1. L11 PtCu (R3̄m), +4.5% uniaxial strain parallel to [0001]: r2SCAN meta-GGA mean atomic volume 13.9 A^3/atom
2. frankdicksonite (barium fluoride): DFT (PBEsol) mean atomic volume 19.2 A^3/atom [experiment: volume 19.86 Å³/atom (diffraction)]
3. IrO2 (P42/mnm): DFT (PBE) mean atomic volume 11.0 A^3/atom [experiment: volume 10.68 Å³/atom (diffraction)]
4. Al4PAs3 (R3m): PBE+D3 mean atomic volume 22.5 A^3/atom
5. Ti₂CuAl (P4/mmm): DFT (PBE) mean atomic volume 15.2 A^3/atom
6. Sc2AlN3 (P-3m1): MACE-MPA-0 (machine-learned potential) mean atomic volume 10.5 A^3/atom
7. boron subphosphide (R3̄m): DFT (PBEsol) mean atomic volume 8.7 A^3/atom
8. sodium yttrium sulfide (R3̄m): r²SCAN+rVV10 mean atomic volume 22.3 A^3/atom [experiment: volume 22.49 Å³/atom (302 K, diffraction)]
9. perovskite-type YRh₃B (Pm3̄m): DFT (PBEsol) mean atomic volume 14.3 A^3/atom [experiment: volume 14.44 Å³/atom (diffraction)]
10. w-BN (P63mc), at 16 GPa: PET-OMAD-S (machine-learned potential) mean atomic volume 5.6 A^3/atom [experiment: BN (F-43m) at ambient pressure: volume 5.91 Å³/atom (diffraction)]
11. LaAl2Ge2 (P-3m1), +2% uniaxial strain along [0001]: MACE-MPA-0 (machine-learned potential) mean atomic volume 22.8 A^3/atom [experiment: unstrained LaAl2Ge2 (P-3m1): volume 22.43 Å³/atom (diffraction)]
12. AgAl4 (I4/mmm): DFT (PBE) mean atomic volume 16.6 A^3/atom
13. layered LiRhO₂: DFT (PBEsol) mean atomic volume 9.3 A^3/atom
14. indium phosphide: LAK mean atomic volume 26.7 A^3/atom [experiment: volume 25.41 Å³/atom (diffraction)]
15. cubic boron arsenide, at a pressure of 8 GPa: PET-OMat-S (machine-learned potential) mean atomic volume 13.2 A^3/atom [experiment: BAs (F-43m) at ambient pressure: volume 13.63 Å³/atom (diffraction)]
16. GaAl3As4 (I-42m): PET-OMat-S (machine-learned potential) mean atomic volume 23.6 A^3/atom
17. hexagonal magnesium diboride, -0.8% (112̄0) biaxial strain: PET-OMat-S (machine-learned potential) mean atomic volume 9.5 A^3/atom [experiment: unstrained MgB2 (P6/mmm): volume 9.68 Å³/atom (diffraction)]
18. NbSiAs (P4/nmm), -1% (001) biaxial strain: r2SCAN meta-GGA mean atomic volume 16.0 A^3/atom [experiment: unstrained NbSiAs (P4/nmm): volume 16.04 Å³/atom (diffraction)]
19. CaSn (Cmcm): DFT (PBE) mean atomic volume 30.9 A^3/atom
20. nantokite (copper(I) chloride): DFT (PBE) mean atomic volume 20.0 A^3/atom [experiment: volume 19.90 Å³/atom (diffraction)]
21. silicon carbide (P3m1), +2% uniaxial strain parallel to [11̄00]: Tersoff (force field) mean atomic volume 10.7 A^3/atom [experiment: unstrained SiC (R3m): volume 10.33 Å³/atom (diffraction)]
22. 211 MAX phase Ti₂AlC, +1% (0001) biaxial strain: CHGNet 0.3.0 (machine-learned potential) mean atomic volume 14.1 A^3/atom
23. HgZnS2 (R3m): DFT-LDA mean atomic volume 21.4 A^3/atom
24. MgHgSe2 (P3m1): r2SCAN meta-GGA mean atomic volume 27.9 A^3/atom